At the HSE06 level, BeCdSi$_2$Bi$_4$ [I$\bar{4}$] shows a mean density of states in a window of roughly ±0.2 eV centred on E$_F$ of 0.010 states/eV per atom. At the TPSS level, Ti$_2$W$_3$ [R$\bar{3}$m] shows a mean density of states in a window of roughly ±0.2 eV centred on E$_F$ of 1.141 states/eV per atom. According to PBEsol+SOC, VRh$_2$Pt [P4/mmm] (remark: doubtful: the average over energy may be far from the value at the Fermi level itself, and can even change the other way) has a mean density of states in a window of roughly ±0.2 eV centred on E$_F$ of 1.059 states/eV per atom. According to PBEsol, TiNi$_2$ [Fd$\bar{3}$m] (+1.6% uniaxial strain along [001]) has a mean density of states in a window of roughly ±0.2 eV centred on E$_F$ of 1.330 states/eV per atom, an energy relative to the unstrained structure of 2.038 meV atom⁻¹ and an axial stress under uniaxial loading (tensile positive) of 3.355 GPa. According to HISS, PdCuZn$_2$ [Fm$\bar{3}$m] has a mean density of states in a window of roughly ±0.2 eV centred on E$_F$ of 0.241 states/eV per atom and a mean Fermi velocity ⟨v$_F$⟩ of 14.29 10⁵ m/s. At the MS-PBEl level, fluorite-type lanthanum dihydride [Fm$\bar{3}$m] (+1% biaxial strain in the (110) plane) shows a mean density of states in a window of roughly ±0.2 eV centred on E$_F$ of 0.309 states/eV per atom, a mean Fermi velocity ⟨v$_F$⟩ of 5.264 10⁵ m/s, an energy relative to the unstrained structure of 1.126 meV atom⁻¹ and a mean in-plane normal stress in the tension-positive convention of 1.312 GPa. In the lab, CoPt (P4/mmm) shows an ordered moment of 1.7 μB (for Co, on a powder). At the BEEF-vdW level, L10 CoPt (-2.4% uniaxial strain along [110]) shows a mean density of states in a window of roughly ±0.2 eV centred on E$_F$ of 1.094 states/eV per atom, a mean Fermi velocity ⟨v$_F$⟩ of 3.842 10⁵ m/s, a spin polarization near the Fermi level of -65.73 %, a highest spin moment of any atom of 1.930 μB, an energy relative to the unstrained structure of 4.225 meV atom⁻¹ and an axial stress under uniaxial loading (tensile positive) of -4.181 GPa. At the r2SCAN level, PbSi$_3$Ge$_4$ [R3m] shows a mean density of states in a window of roughly ±0.2 eV centred on E$_F$ of 0.116 states/eV per atom. At the HSE12s level, PtAg$_5$ [P4/mmm] shows a mean density of states in a window of roughly ±0.2 eV centred on E$_F$ of 0.252 states/eV per atom. At the OFR2 level, ZrPd$_5$As [P4/mmm] shows a mean density of states in a window of roughly ±0.2 eV centred on E$_F$ of 0.364 states/eV per atom. According to PBEsol, SnGe [Pmma] (at 2 GPa) has a mean density of states in a window of roughly ±0.2 eV centred on E$_F$ of 0.085 states/eV per atom. At the HSE06 level, Rh5Ni [P4/mmm] (+2% uniaxial strain along [001], other dimensions held) shows a mean density of states in a window of roughly ±0.2 eV centred on E$_F$ of 0.861 states/eV per atom, an energy relative to the unstrained structure of 6.589 meV atom⁻¹ and an axial stress under uniaxial loading (tensile positive) of 7.730 GPa. According to r2SCAN, HfNbTa$_2$C$_4$ [P2/m] has a mean density of states in a window of roughly ±0.2 eV centred on E$_F$ of 0.311 states/eV per atom. According to r2SCAN, NbRhAu [I4mm] has a mean density of states in a window of roughly ±0.2 eV centred on E$_F$ of 0.583 states/eV per atom, a mean Fermi velocity ⟨v$_F$⟩ of 3.804 10⁵ m/s, a Drude ħω_p (rms average over x, y and z) of 4.162 eV, an ab-plane unscreened plasma frequency of 4.301 eV, a c-axis Drude plasma frequency of 3.870 eV and a bulk resistivity × MFP, directional mean of 13.30 10⁻¹⁶ Ω m². At the vdW-DF-cx level, V2In [I4/mmm] (+3% uniaxial strain along [001]) shows a mean density of states in a window of roughly ±0.2 eV centred on E$_F$ of 0.707 states/eV per atom, a mean Fermi velocity ⟨v$_F$⟩ of 3.535 10⁵ m/s, an energy relative to the unstrained structure of 7.043 meV atom⁻¹ and an axial stress under uniaxial loading (tensile positive) of 4.699 GPa. According to vdW-DF-cx, VZrCN [R$\bar{3}$m] (on the lattice of VTiCN) has a mean density of states in a window of roughly ±0.2 eV centred on E$_F$ of 0.384 states/eV per atom.